{"formula": "TiAg", "sg": "P4/mmm", "xc": "r²SCAN", "elastic constant C44 [GPa]": 69.02}
{"formula": "FePt2Zn", "sg": "P4/mmm", "case": "+1.2% biaxial strain in the (001) plane", "xc": "PBEsol+DMFT", "largest lasting moment of a d shell in the paramagnet [μB]": 2.753, "largest instantaneous moment of a d shell [μB]": 2.922}
{"formula": "Mn2FeCo", "sg": "Amm2", "case": "(001) plane strained biaxially by +0.5%", "xc": "BEEF-vdW", "density of states within about 0.2 eV of the Fermi level [states/eV per atom]": 1.346}
{"formula": "Nb8Au", "sg": "I4/mmm", "case": "(001) plane strained biaxially by +1%", "xc": "PBEsol", "density of states within about 0.2 eV of the Fermi level [states/eV per atom]": 0.860, "energy relative to the unstrained cell [meV/atom]": 2.933, "mean in-plane stress, positive in tension [GPa]": 2.672}
{"formula": "Ta3WCo8", "sg": "R3m", "case": "moments aligned ferromagnetically", "xc": "optB86b-vdW", "remark": "doubtful: it includes the strain energy of another functional's geometry", "formation energy [eV per atom]": -0.2}
{"formula": "ordered Cd2Mn3Te0.5S1.5Se3", "sg": "Pm", "case": "moments aligned ferromagnetically", "xc": "PBEsol", "largest spin moment on one atom [μB]": 4.111}
{"formula": "CH6N4O4", "sg": "P21/c", "xc": "r²SCAN+D3(BJ)", "remark": "doubtful", "mean electron effective mass [electron masses]": 5.70}
{"formula": "Nb3Ag", "sg": "Pm-3n", "xc": "PBEsol", "remark": "without LO-TO splitting", "highest zone-center phonon frequency [cm⁻¹]": 211}
{"formula": "Hf2CrPt", "sg": "P4/mmm", "xc": "PBEsol", "remark": "without LO-TO splitting", "highest zone-center phonon frequency [cm⁻¹]": 226}
{"formula": "Sr2SnO4", "sg": "P42/ncm", "xc": "HSE06", "calculated band gap [eV]": 4.5, "experiment": "Sr2SnO4 (Cmce): optical gap 4.6 eV (roughly, at an unstated temperature, by optical absorption)"}
{"formula": "Ru4PtNi", "sg": "P3m1", "xc": "PET-OMat-S (machine-learned potential)", "shear modulus (Hill average) [GPa]": 119.9, "Young's modulus (Hill average) [GPa]": 312.8, "elastic constant C11 [GPa]": 454.1, "elastic constant C12 [GPa]": 183.0, "elastic constant C13 [GPa]": 167.3, "elastic constant C33 [GPa]": 460.1}
{"formula": "CHI3", "sg": "P63", "case": "at 8 GPa", "xc": "GLLB-SC", "mean electron effective mass [electron masses]": 0.43}
{"formula": "WFeRu6", "sg": "P4/mmm", "xc": "PBEsol", "remark": "not the ground state", "formation energy [eV per atom]": 0.1}
{"formula": "MgIn2Se2Te2", "sg": "C2", "case": "(001) plane strained biaxially by -3.6%", "xc": "SevenNet-0 (machine-learned potential)", "energy relative to the unstrained cell [meV/atom]": 13.81, "mean in-plane stress, positive in tension [GPa]": -1.804}
{"formula": "Mg5BeNiS8", "sg": "Immm", "xc": "GW (G0W0@HSE06)", "calculated smallest direct gap [eV]": 2.220}
{"formula": "cubic perovskite KTaO3", "case": "(110) plane strained biaxially by +0.5%", "xc": "PBEsol", "remark": "doubtful", "hole mass (harmonic mean over directions) [m_e]": 1.460}
{"formula": "C6N4", "sg": "P21/c", "case": "pressurized to 4 GPa", "xc": "HSE06+D3", "lattice constant a [Å]": 6.517, "lattice constant b [Å]": 5.720, "lattice constant c [Å]": 8.950, "density [g/cm³]": 1.678, "mean distance to the nearest neighbour [Å]": 1.190, "shortest distance from N to its first shell of neighbours [Å]": 1.150, "experiment": "C6N4 (P21/c): b = 6.21 Å (295 K, X-ray diffraction, on the paper's own axes)"}
{"formula": "Ca2NiN2", "sg": "I4/mmm", "xc": "HSE06", "lattice constant a [Å]": 3.567, "lattice constant c [Å]": 12.18, "density [g/cm³]": 3.576, "mean distance to the nearest neighbour [Å]": 2.032, "shortest distance from Ca to its first shell of neighbours [Å]": 2.460, "longest distance from Ca to its first shell of neighbours [Å]": 2.526, "experiment": "a = 3.572, c = 12.194 Å (powder XRD)"}
{"formula": "PbFCl-type GdOCl", "case": "+3% [001] uniaxial strain, lateral dimensions fixed", "xc": "GAM", "net magnetic moment [μB per atom]": 2.3}
{"formula": "ZrW4Se10", "sg": "P-3m1", "xc": "r²SCAN+rVV10", "density [g/cm³]": 8.359, "mean distance to the nearest neighbour [Å]": 2.571, "lattice constant a [Å]": 3.433, "lattice constant c [Å]": 31.46, "mean distance from the W site to its 6 nearest neighbours [Å]": 2.556}
{"formula": "ordered AlAs0.25Sb0.75", "sg": "I-42m", "xc": "revTPSS", "volume [Å³ per atom]": 28}
{"formula": "TiCo4Ge3", "sg": "I4/mmm", "case": "+1.2% biaxial strain in the (001) plane", "xc": "PBEsol+DMFT", "largest lasting moment of a d shell in the paramagnet [μB]": 0.363, "largest instantaneous moment of a d shell [μB]": 1.579, "mass enhancement of the quasiparticles": 1.616}
{"formula": "ScPd2Ga4", "sg": "R-3m", "xc": "TASK", "density of states within about 0.2 eV of the Fermi level [states/eV per atom]": 0.296}
{"formula": "LaSiNbO6", "sg": "P-31c", "xc": "r²SCAN", "volume [Å³ per atom]": 13}
{"formula": "Cr4AlN3", "sg": "P63/mmc", "xc": "r²SCAN", "lattice constant a [Å]": 2.922, "lattice constant c [Å]": 22.73, "density [g/cm³]": 5.474, "mean distance to the nearest neighbour [Å]": 2.116}
{"formula": "BeZnSi2As4", "sg": "I-4", "xc": "MACE-MPA-0 (machine-learned potential)", "volume [Å³ per atom]": 21}
{"formula": "Hf2InP", "sg": "P63/mmc", "xc": "HSE12", "calculated band gap [eV]": 0.0}
{"formula": "Sn3Se4", "sg": "C2/m", "case": "(001) in-plane biaxial strain of -3%, no out-of-plane cell relaxation", "xc": "PBEsol", "density of states within about 0.2 eV of the Fermi level [states/eV per atom]": 0.345, "energy relative to the unstrained cell [meV/atom]": 16.36, "mean in-plane stress, positive in tension [GPa]": -3.383}
{"formula": "C7H5N3S6", "sg": "P-1", "xc": "HSE06+D3", "calculated band gap [eV]": 1.3}
{"formula": "ordered Ga0.2Al0.8As", "sg": "I-4m2", "case": "+2% [110] uniaxial strain, lateral dimensions fixed", "xc": "B3PW91", "calculated smallest direct gap [eV]": 2.412}
{"formula": "Kr", "sg": "Fm-3m", "case": "pressurized to 1.5 GPa", "xc": "PBEsol+D3", "mean electron effective mass [electron masses]": 0.39, "experiment": "Kr (solid, Fm-3m) at ambient pressure: electron mass 0.5 m_e (from Wannier series of methyl iodide impurity, impurity absorption spectra)"}
{"formula": "Pd3PtTe6", "sg": "R3m", "xc": "MS-PBEl", "remark": "doubtful: it includes the strain energy of another functional's geometry", "formation energy [eV per atom]": -0.4}